Task: estimate the r2SCAN meta-GGA result for titanium dioxide in C2/m.
Answer: average volume per atom 11.7 A^3/atom
When TiO2 (P42/mnm) is measured, the volume is 10.41 Å³/atom (diffraction).

Task: estimate the DFT-LDA result for ordered SnS0.5Se1.5 in P-3m1.
Answer: enthalpy of formation -0.39 eV atom⁻¹

Task: estimate the DD-r2SCANH result for Na2AgF3 in Immm.
Answer: computed band gap 6.13 eV

Q: What does r2SCAN+rVV10 give for RhPt2 in I4/mmm?
A: The electronic DOS in a window of about ±0.2 eV centered on the Fermi energy is 1.836 states/eV per atom and the Fermi-surface average of v_F is 3.740 10⁵ m/s.

Q: What does DFT (PBEsol) give for TaTi6SiC4 in P-6m2?
A: The B_0 is 193 GPa.

Q: What does MGGAC give for silicon disulfide in Pna21?
A: The computed band gap is 4.09 eV.

Q: What does r2SCAN meta-GGA give for Pt2InSi2 in C2/m?
A: The mean In-site bond distance (CN = 18) is 3.268 angstrom.

Q: What does rVV10 give for niobium dioxyfluoride in Cc?
A: The average volume per atom is 14.6 A^3/atom.

Q: What does DFT (PBEsol) give for ordered Ta0.5Nb0.5W3 in P4/mmm?
A: The Hill shear modulus is 129.1 GPa, the Hill-averaged Young's modulus is 337.6 GPa, the elastic tensor component C11 is 456.2 GPa, the elastic tensor component C12 is 222.4 GPa, the elastic tensor component C13 is 195.6 GPa and the elastic tensor component C33 is 486.3 GPa.

Q: What does r2SCAN+SOC give for In2B2PSbAs2 in Pm?
A: The average volume per atom is 20.8 A^3/atom.

Q: What does DFT-LDA give for AlGaB2N4 in Amm2?
A: The computed smallest direct gap is 3.162 eV.

Q: What does rVV10 give for ordered Sn0.25Ge0.75O in P1 ((001) in-plane biaxial strain of +0.75%)?
A: The computed band gap is 1.70 eV.

Q: What does DFT (PBEsol) give for Ga3Ru2Ca in P6/mmm?
A: The B_0 is 120 GPa.

Task: estimate the r2SCAN meta-GGA result for GaPdRuHf in I-4m2.
Answer: electronic DOS in a window of about ±0.2 eV centered on the Fermi energy 0.255 states/eV per atom, Fermi-surface average of v_F 7.208 10⁵ m/s, direction-averaged Drude plasma frequency 4.803 eV, Drude plasma frequency for light polarized in the basal plane 1.742 eV, c-axis Drude plasma frequency 7.946 eV and directionally averaged resistivity–mean free path product 16.14 10⁻¹⁶ Ω m²

Q: What does LAK give for V3Al in P4/mmm (-2.4% biaxial strain in the (100) plane, other dimensions held)?
A: The electronic DOS in a window of about ±0.2 eV centered on the Fermi energy is 0.675 states/eV per atom and the Fermi-surface average of v_F is 3.049 10⁵ m/s.

Task: estimate the DFT (PBEsol) result for Rb2PdF3Br in Amm2.
Answer: crystal density 4.382 g/cm3, average nearest-neighbor distance ⟨d_NN⟩ 2.279 angstrom, lattice constant a 3.846 angstrom, unit-cell parameter b 10.11 angstrom, cell length c 8.072 angstrom and mean Rb-site bond distance (CN = 6) 2.878 angstrom

Task: estimate the PBEsol+DMFT result for Y2RuNiZn in Imm2 (+2% biaxial strain in the (001) plane).
Answer: largest persistent d-electron local moment in the paramagnet 0.093 μB, largest instantaneous d-shell magnetic moment 1.453 μB and quasiparticle mass renormalization 1.140

Q: What does PET-OMAD-S (machine-learned potential) give for CdK2SiSe4 in I-42m?
A: The enthalpy of formation is -0.86 eV atom⁻¹.

Q: What does HISS give for Sn2Cu2Ni3Co in Fmmm (at 6 gigapascals)?
A: The computed band gap is 0.00 eV.

Q: What does vdW-DF-cx give for Cu3FeSi6N6 in P-31m?
A: The electronic DOS in a window of about ±0.4 eV centered on the Fermi energy is 0.708 states/eV per atom.

Q: What does HSE06 hybrid DFT give for rock salt scandium monoselenide (+2% biaxial (001) strain at constant perpendicular cell length)?
A: The electronic DOS in a window of about ±0.2 eV centered on the Fermi energy is 0.507 states/eV per atom, the Fermi-surface average of v_F is 7.986 10⁵ m/s, the strain energy E_s is 11.65 meV per atom and the direction-averaged in-plane stress σ_ip (positive for tension) is 4.271 GPa.

Task: estimate the DFT (PBEsol) result for beta-magnesium silicide (uniaxial [111] strain of +2%).
Answer: lowest ω_opt(Γ) (< 0 if imaginary) 250.4 1/cm

Q: What does SevenNet-l3i5 (machine-learned potential) give for In2BiRbCl6 in R3?
A: The enthalpy of formation is -1.18 eV atom⁻¹.

Task: estimate the PET-MAD-S 1.6 (machine-learned potential) result for Zn4BeTe5 in I-4m2.
Answer: elastic tensor component C44 34.89 GPa, ν_H 0.273, longitudinal sound velocity v_l (polycrystalline) 3.893 km/s, speed of sound (shear waves, polycrystal) 2.176 km/s and Debye temperature Θ_D from the average sound velocity 239.4 K